Formula & Space group & Theory & Result & experimental value \\
\hline
SiGe5N8 & #6 & DFT (PBE) & formation energy -0.22 eV per atom & - \\
δ-niobium mononitride & - & DFT (PBE) & density of states within about 0.2 eV of the Fermi level 0.463 states/eV per atom; mean Fermi velocity 8.386 10⁵ m/s; shear modulus (Hill average) 132.7 GPa; Young's modulus (Hill average) 348.4 GPa; elastic constant C11 667.4 GPa; elastic constant C12 131.9 GPa & shear modulus 165 GPa (Voigt average of elastic constants measured by neutron scattering), Young's modulus 360 GPa (cubic, 298 K), C11 608 GPa (295 K, neutron scattering), C12 134 GPa (295 K, neutron scattering) \\